First-principles data

MACE-MPA-0 (machine-learned potential) run on C15 ZrCr2 finished: formation energy from the elements = -0.04 eV per atom
PET-MAD-S 1.6 (machine-learned potential) run on V4SnC2Se (space group P-6m2, #187) (remark: without LO-TO splitting) finished: ω_max(Γ) = 630 1/cm
DFT-PBEsol run on CsGaS2 (space group I4/mcm) finished: ε_s = 8.1
DFT-HSE06 run on CaMgTl2BrCl5 (space group P1, #1), external pressure of 2 GPa finished: computed E_g^dir = 4.541 eV
DFT-PBEsol run on Rb2NiBr5 (space group I4mm) finished: VRH shear modulus G = 5.57 GPa, Hill-averaged Young's modulus = 14.67 GPa, c11 = 20.02 GPa, c12 = 9.75 GPa, c13 = 10.94 GPa, c33 = 16.67 GPa
DFT-r2SCAN run on SrS2 (space group I4/mcm), at 4.5 GPa (remark: without LO-TO splitting) finished: ω_max(Γ) = 509 1/cm; vs experimental value: SrS2 (C2/c): highest zone-centre phonon 474 cm⁻¹ (nanostructure, Raman)
rev-vdW-DF2 run on Ba2CuAgGe6 (space group Amm2, #38) finished: formation energy from the elements = -0.37 eV per atom
DFT-PBEsol run on AgNiSn (space group P4/nmm, #129) finished: ρ_0 × λ (∥ c) = 12.88 10⁻¹⁶ Ω m²
MACE-MPA-0 (machine-learned potential) run on NiPt5Cu4Ga2 (space group C2/m, #12), external pressure of 12 GPa finished: average volume per atom = 13.0 Å³ per atom
r2SCAN+SOC run on In3AlSb2As2 (space group Pmm2, #25) (remark: doubtful: the gap is so narrow that the bands may be crossed or inverted) finished: computed bandgap = 0.07 eV
DFT-PBEsol run on ScAl5N6 (space group P-4m2), +1.6% biaxial strain in the (110) plane finished: average volume per atom = 11.2 Å³ per atom
DFT-PBEsol run on GeCO2Cl (space group C2/m, #12) (remark: without LO-TO splitting) finished: ω_max(Γ) = 1667 1/cm
DFT-PBEsol run on Cu2CdSnSe3S (space group Cm) finished: formation energy from the elements = -0.36 eV per atom
DFT-PBEsol run on Hg2InAlF4 (space group P1, #1) (remark: without LO-TO splitting) finished: ω_max(Γ) = 755 1/cm
DFT-r2SCAN run on K2CdCl2Br2 (space group I4/mmm) finished: mass per unit volume = 3.150 g/cc, mean NN distance = 2.830 Å, a = 5.203 Å, length of lattice vector c = 16.41 Å, mean bond length between the K site and its 9 nearest neighbours = 3.530 Å
DFT-r2SCAN run on Ti6Al2N (space group P-3m1, #164) finished: average volume per atom = 15.1 Å³ per atom
DFT (LDA) run on CsRbK2ZnSb2 (space group R3m, #160) finished: c13 = 8.26 GPa, c33 = 33.90 GPa, c44 = 1.31 GPa, Poisson's ratio from the Hill-averaged bulk and shear moduli = 0.373, v_L (polycrystal) = 2.409 km s⁻¹, aggregate shear-wave velocity V_S = 1.083 km s⁻¹
DFT-r2SCAN run on InGa2AlAs4 (space group C2/m, #12) finished: a = 14.27 Å, lattice parameter b = 3.812 Å, length of lattice vector c = 6.591 Å, mass per unit volume = 6.034 g/cc, mean NN distance = 2.661 Å, cell angle beta (conventional cell) = 116.9 deg
PBEsol+DMFT run on Nb3Te4 (space group P63/m, #176) finished: computed bandgap = 0.00 eV; vs experimental value: band gap 0 eV (Nb3Te4 type, a metal, no gap)
DFT-r2SCAN run on La3C2 (space group P-3m1, #164) finished: mass per unit volume = 5.646 g/cc, mean NN distance = 2.591 Å, a = 3.821 Å, length of lattice vector c = 10.25 Å, mean first-shell distance at the La site = 2.679 Å
DFT-PBEsol run on Ga3Al2P2Bi3 (space group R3m, #160) (remark: without LO-TO splitting) finished: ω_max(Γ) = 398 1/cm
PET-OMat-S (machine-learned potential) run on NbMnGa (space group I4mm, #107) finished: formation energy from the elements = -0.13 eV per atom
optB88-vdW run on beta′-MoO3 (space group P21/c) finished: computed bandgap = 1.57 eV; vs experimental value: MoO3 (Pnma): optical gap 3.05 eV (direct edge, optical spectra)
r2SCAN+D3(BJ) run on TaWV2S8 (space group Pmm2, #25), (010)-plane biaxial strain: +2.4% finished: lowest zone-center optical phonon frequency (negative if imaginary) = 25.99 1/cm